Calculated properties

* barium phosphide (Ba5P4) [#64]: GW (G₀W₀@r2SCAN) calculated direct gap E_g^dir 1.89 eV, spectral weight of the quasiparticle peak at the VBM 0.74, QP renormalization factor Z_CBM 0.77, calculated E_gap with SO coupling 1.66 eV, calculated direct band gap with SOC 1.88 eV
* cadmium ruthenium oxide (CdRu2O6) [#162]: DFT (r2SCAN) calculated direct gap E_g^dir 0.66 eV
* iron neptunium iodide (FeNpI6) [#162]: hybrid DFT (HSE06) calculated direct gap E_g^dir 1.83 eV
* KBeP3O9 [P212121]: hybrid DFT (HSE06) calculated direct gap E_g^dir 7.58 eV, calculated E_gap with SO coupling 7.58 eV
* Cs4PtP2S8 [P-1]: r2SCAN+rVV10 calculated direct gap E_g^dir 2.47 eV, calculated E_gap with SO coupling 2.33 eV
* Bi5O7I [#12]: hybrid DFT (HSE06) calculated direct gap E_g^dir 3.82 eV, calculated E_gap with SO coupling 3.19 eV, calculated direct band gap with SOC 3.25 eV [measured: Bi5O7I (orthorhombic, Ibca): band gap 2.59 eV (powder, UV-Vis diffuse reflectance)]
* lithium silver protactinium oxide (LiAgPa2O6) [#146]: hybrid DFT (HSE06) calculated direct gap E_g^dir 4.54 eV, calculated E_gap with SO coupling 4.06 eV, calculated direct band gap with SOC 4.35 eV
* C8H18Cl2N2O2Zn [#2]: hybrid DFT (HSE06) calculated direct gap E_g^dir 6.52 eV, calculated E_gap with SO coupling 6.52 eV
* cesium thallium copper iodide (CsTlCu2I4) [#23]: hybrid DFT (HSE06) calculated direct gap E_g^dir 3.85 eV, calculated E_gap with SO coupling 3.07 eV, calculated direct band gap with SOC 3.14 eV
* sodium copper bromide (NaCuBr4) [#14]: hybrid DFT (HSE06) calculated direct gap E_g^dir 0.99 eV, calculated E_gap with SO coupling 0.93 eV
* orthorhombic perovskite SmFeO3: hybrid DFT (HSE06) (remark: 4f levels left out) calculated direct gap E_g^dir 3.63 eV [measured: optical gap 2.06 eV]
* LiY3Si2O8F2 [#15]: hybrid DFT (HSE06) calculated direct gap E_g^dir 7.28 eV, calculated E_gap with SO coupling 7.15 eV
* Rb5SiO4(OH) [C2/m]: hybrid DFT (HSE06) calculated direct gap E_g^dir 4.35 eV, calculated E_gap with SO coupling 4.29 eV
* potassium sodium promethium bromide (K2NaPmBr6) [#14]: hybrid DFT (HSE06) (remark: 4f levels left out) calculated direct gap E_g^dir 5.60 eV
* CrSnAsO6 [#102]: hybrid DFT (HSE06) calculated direct gap E_g^dir 3.76 eV, calculated E_gap with SO coupling 3.59 eV
* barium bismuth oxide (Ba8Bi4O17) [#1]: hybrid DFT (HSE06) calculated direct gap E_g^dir 2.34 eV, calculated E_gap with SO coupling 1.60 eV, calculated direct band gap with SOC 2.32 eV
* lead selenide (PbSe) [#139]: hybrid DFT (HSE06) calculated direct gap E_g^dir 1.67 eV, calculated E_gap with SO coupling 0.85 eV, calculated direct band gap with SOC 1.15 eV [measured: PbSe (Fm-3m): band gap 0.27 eV (powder, diffuse reflectance); PbSe (rocksalt, Fm-3m): smallest direct gap 0.29 eV (300 K)]
* calcium iron gallium oxide (Ca3Fe2Ga2O10) [#7]: r2SCAN+U calculated direct gap E_g^dir 0.68 eV
* strontium nickel tungsten oxide (Sr2NiWO6) [#87]: r2SCAN+U calculated direct gap E_g^dir 3.53 eV, calculated E_gap with SO coupling 3.45 eV [measured: band gap 3.17 eV (powder, diffuse reflectance), band gap 3.3 eV (powder, UV-vis diffuse reflectance)]
* LiInAs [P-3m1]: DFT (r2SCAN) calculated direct gap E_g^dir 0.26 eV
* Cd3PI2Cl [#6]: hybrid DFT (HSE06) calculated direct gap E_g^dir 2.14 eV, calculated E_gap with SO coupling 2.10 eV, calculated direct band gap with SOC 2.10 eV
* Y2OSe2 [Ibam]: hybrid DFT (HSE06) calculated direct gap E_g^dir 2.00 eV, calculated E_gap with SO coupling 1.22 eV
* double perovskite Sr2ErMoO6: hybrid DFT (HSE06) (remark: 4f levels left out) calculated direct gap E_g^dir 1.36 eV
* Na2Cu(AsO4)(CO3) [#11]: hybrid DFT (HSE06) calculated direct gap E_g^dir 2.45 eV
* RbLa(SO4)2 [#13]: hybrid DFT (HSE06) calculated direct gap E_g^dir 7.58 eV, calculated E_gap with SO coupling 7.50 eV
* potassium aluminum telluride (KAlTe2) [#15]: r2SCAN+rVV10 calculated direct gap E_g^dir 2.48 eV, calculated E_gap with SO coupling 2.43 eV
* Fr2PbI2Cl2 [#139]: hybrid DFT (HSE06) calculated direct gap E_g^dir 3.13 eV, calculated E_gap with SO coupling 2.21 eV, calculated direct band gap with SOC 2.21 eV
* Ba2YCu2InO7 [P4/mmm]: r2SCAN+U calculated direct gap E_g^dir 1.64 eV
* Rb3WO3F3 [#146]: hybrid DFT (HSE06) calculated direct gap E_g^dir 6.16 eV, calculated E_gap with SO coupling 6.09 eV, calculated direct band gap with SOC 6.09 eV
* Ca4BiAsBr2 [#10]: hybrid DFT (HSE06) calculated direct gap E_g^dir 1.27 eV, calculated E_gap with SO coupling 0.97 eV, calculated direct band gap with SOC 0.97 eV
* FrBH4 [#216]: DFT (r2SCAN) calculated direct gap E_g^dir 6.09 eV, calculated E_gap with SO coupling 5.91 eV, calculated direct band gap with SOC 5.95 eV
* Nd2Ti4O11 [C2/c]: hybrid DFT (HSE06) (remark: 4f levels left out) calculated direct gap E_g^dir 4.92 eV